With r2SCAN, we obtain for Mn3P4O6F6 (I-43m, no. 217) a magnetization M of 0.3 μ_B/atom.
Calculations on CdGeBr6 (R3) (on the lattice of CdSnBr6) with PBE+D3(BJ) yield an average distance from each atom to its closest neighbor of 2.560 Å and a mean bond length between the Ge site and its 6 nearest neighbours of 2.526 Å.
With PBEsol, we obtain for Tl2ClBr (P4/mmm, no. 123) a crystallographic density Dx of 6.514 g cm⁻³ and an average distance from each atom to its closest neighbor of 3.220 Å.
With PBEsol+U, we obtain for Ba3Ti2SnO9 (Cmmm) (at 2.5 GPa) a volume of 13 Å³ per atom.
With PBE, we obtain for CrTi2CN2 (P3m1, no. 156) (in the Ti2HfCN2 lattice) a magnetization M of 0.3 μ_B/atom.
Calculations on AlNb2CN2 (I4mm, no. 107) with PBEsol yield an E_f of -1.0 eV atom⁻¹.
Calculations on FePtKF5 (Imma, no. 74) with PBE+U yield an E_f of -2.3 eV atom⁻¹.
Calculations on TiV3Li3O8 (P21/c, no. 14) with PBE+U yield a maximum site-projected spin moment of 1.840 μB.
Calculations on Al2TiHf3C2 (P-3m1, no. 164) (+0.75% isotropic strain within the (0001) plane) with PET-OMAD-S (machine-learned potential) yield a strain energy of 1.534 meV/atom and an avg. in-plane stress (+ = tension) of 2.073 GPa.
Calculations on InGaAsSb (R3m, no. 160) with PBE yield a volume of 30 Å³ per atom.
With WC, we obtain for AlBN2 (P3m1, no. 156) (-1.2% isotropic strain within the (0001) plane) a volume of 8 Å³ per atom.
With r²SCAN+D3(BJ), we obtain for SbB5P6 (Amm2) an average DOS within approximately ±0.4 eV of the Fermi level of 0.266 states/eV per atom.
Calculations on A15 AuTi3 (+0.8% isotropic strain within the (001) plane) with LDA yield an average DOS within approximately ±0.2 eV of the Fermi level of 1.025 states/eV per atom.
Calculations on RuCo3GeSi3 (R3) (+0.75% biaxial strain in the (0001) plane) with PBEsol yield a unit-cell parameter a of 6.399 Å, a unit-cell edge length c of 7.878 Å, a crystallographic density Dx of 7.753 g cm⁻³, an average distance from each atom to its closest neighbor of 2.328 Å, a minimum first-shell coordination distance d_min of Si of 2.315 Å and a maximum first-shell Si–neighbour separation r_max of 2.887 Å.
With r2SCAN, we obtain for ZrTiO4 (P-4m2) (remark: doubtful: it includes the strain energy of another functional's geometry) an E_f of -3.4 eV atom⁻¹. Experimentally, ZrTiO4 (alloy, Pbcn) has a formation enthalpy of -2024 kJ/mol (298.15 K, oxide-melt solution calorimetry).
With B3LYP, we obtain for NbBiPb2O6 (Pmm2, no. 25) a calculated smallest direct gap of 3.062 eV.
Calculations on WTeO6 (R-3, no. 148) with PBE yield an energy per atom referenced to the P4mm structure of -71.64 meV/atom.
With PBEsol, we obtain for TiO2 (titanium dioxide) (P3221, no. 154) a volume of 20 Å³ per atom. As measured, TiO2 (P42/mnm) has a volume of 10.40 Å³/atom (diffraction).
With r²SCAN+D3(BJ), we obtain for an ultrathin sheet of Bi2Te2Se (biaxially strained in plane by -2%) a strain energy of 7.106 meV/atom and an avg. in-plane σ2D (tension > 0) of -1.802 N/m.
Calculations on SnGe (P63/mmc, no. 194) (external pressure of 4.5 GPa) with PBE yield a volume of 23 Å³ per atom.
With LDA, we obtain for Sb2O3 (antimony(III) oxide) (P42/mcm, no. 132) a volume of 15 Å³ per atom. In experiments on Sb2O3 (Fd-3m), the volume is 17.10 Å³/atom (diffraction).
Calculations on SnTiSi2O8 (P3, no. 143) with r2SCAN yield a hole effective mass mh* harmonically averaged over directions of 1.570 m₀.
Calculations on B3P2As (I-4m2, no. 119) (uniaxially strained by +1% along [100], zero transverse strain) with GFN1-xTB (tight binding) yield a lowest zone-center optical phonon frequency (negative if imaginary) of 190.8 1/cm.
With HSE06+D3(BJ)+SOC, we obtain for OsAl2 (I4/mmm) (+1.6% biaxial strain in the (001) plane) (remark: doubtful: the step to a band edge, which was taken from another method's bands, may not hold here) a calculated band gap of 1.0 eV.
With PBE+U, we obtain for Nb2VCoO8 (Cmm2, no. 35) a volume of 12 Å³ per atom.
Calculations on ScYTa2O8 (C2) with MACE-MPA-0 (machine-learned potential) (remark: without LO-TO splitting) yield a highest Γ-point phonon frequency of 784 1/cm.
With LDA, we obtain for GeSiC2 (P3m1, no. 156) a volume of 11 Å³ per atom.
With PBE, we obtain for alpha-rhodium(III) oxide (+0.5% isotropic strain within the (10-10) plane) a hole effective mass mh* harmonically averaged over directions of 2.308 m₀, a strain energy of 0.515 meV/atom and an avg. in-plane stress (+ = tension) of 1.514 GPa.
With PBEsol, we obtain for Mo3TiN4 (P-6m2, no. 187) a crystallographic density Dx of 8.373 g cm⁻³, an average distance from each atom to its closest neighbor of 2.130 Å, a unit-cell parameter a of 2.827 Å, a unit-cell edge length c of 11.23 Å and a mean bond length between the Ti site and its 6 nearest neighbours of 2.135 Å.
Calculations on Ni5PdFeMn (P4/mmm, no. 123) with PBE (remark: doubtful: it includes the strain energy of another functional's geometry) yield an E_f of -0.1 eV atom⁻¹.
Calculations on VSi (Amm2, no. 38) (-1% [001] uniaxial strain) with MACE-MPA-0 (machine-learned potential) (remark: doubtful: it relaxed to a cell whose proportions differ from the given one's by over 8%) yield a volume of 13 Å³ per atom.
Calculations on Co2Tb3Si3 (Cmcm, no. 63) with PBE yield an E_f of -0.7 eV atom⁻¹.